DFT results

- W3Ir (space group #223): LDA D(E) averaged from about 0.2 eV below to about 0.2 eV above EF 0.930 states/eV per atom
- K2ZnZrS4 (space group #10): evGW0@r2SCAN calculated direct gap Eg,dir 2.419 eV
- CsLiCdO2 (space group C2/m): HSE06 calculated band gap 3.12 eV
- antimonselite (antimony triselenide), uniaxial [001] strain of +1%: MACE-MPA-0+D3(BJ) (machine-learned potential) lowest zone-center optical phonon frequency (negative if imaginary) 18.46 cm^-1
- LuO2 (space group P-1): PBEsol (remark: without LO-TO splitting) highest-frequency Γ mode without LO–TO splitting 963 cm^-1
- Y3RuZn2 (space group P4/mmm): SevenNet-l3i5 (machine-learned potential) VRH shear modulus G 26.06 GPa, Young's modulus (Voigt–Reuss–Hill average) 70.82 GPa, c11 118.9 GPa, c12 69.72 GPa, c13 65.33 GPa, c33 114.5 GPa
- Ag2CrO2 (space group P-3m1): BLYP magnetic moment per atom 0.54 Bohr magnetons per atom
- BaZnGa (space group #187): WC E_form -0.30 eV atom⁻¹
- NaRb2TlBr6 (space group R-3): r2SCAN+rVV10 E_form -1.60 eV atom⁻¹
- Pd2Tl3 (space group P-3m1), -2.4% biaxial strain in the (10-10) plane, other dimensions held: optB88-vdW D(E) averaged from about 0.2 eV below to about 0.2 eV above EF 0.285 states/eV per atom
- Li2Ge2AsP (space group Pm): HSE06 highest Gamma-point phonon wavenumber of the calculated cell 360.6 cm^-1
- TiGeO4 (space group I-4m2), -1% biaxial strain in the (001) plane: r2SCAN (remark: without LO-TO splitting) highest-frequency Γ mode without LO–TO splitting 792 cm^-1
- AlScO3 (space group #11): r2SCAN+rVV10 V/N 10.6 Å3/atom [experimental value: AlScO3 (Pnma): volume 9.30 Å³/atom (diffraction)]
- Ba4BiTe2Br (space group #139): optB88-vdW E_form -1.78 eV atom⁻¹
- Ge2Bi2O5 (space group #164): rVV10 lowest zone-center optical phonon frequency (negative if imaginary) -225.7 cm^-1
- Fe2Pt2Al (space group #12): LDA (VWN) magnetic moment per atom 1.06 Bohr magnetons per atom
- BeCdSnSiP4 (space group #82): LDA hole effective mass (harmonic mean over directions) 0.227 m0
- Ta2AsP (space group #44): r2SCAN (remark: doubtful) e-ph coupling constant 0.044, electron MFP at 300 K 49.35 nm
- TiWCoCu (space group #47), uniaxial [001] strain of +2%: optB88-vdW V/N 13.5 Å3/atom
- BaAg2Ga2 (space group I4/mmm): r2SCAN-L calculated band gap 0.00 eV
- CsSrH2F (space group P4/mmm): LDA V/N 20.6 Å3/atom
- Y2Co2RhSi (space group C2/m): PET-OMat-S (machine-learned potential) (remark: without LO-TO splitting) highest-frequency Γ mode without LO–TO splitting 322 cm^-1
- Bi2O2Te (space group I4/mmm), +1.6% biaxial strain in the (001) plane, other dimensions held: MACE-MPA-0 (machine-learned potential) E(ε) − E(0) 6.929 meV/atom, avg. in-plane stress (+ = tension) 3.212 GPa
- MgCd3SSe3 (space group #160): r2SCAN lowest zone-center optical phonon frequency (negative if imaginary) 29.14 cm^-1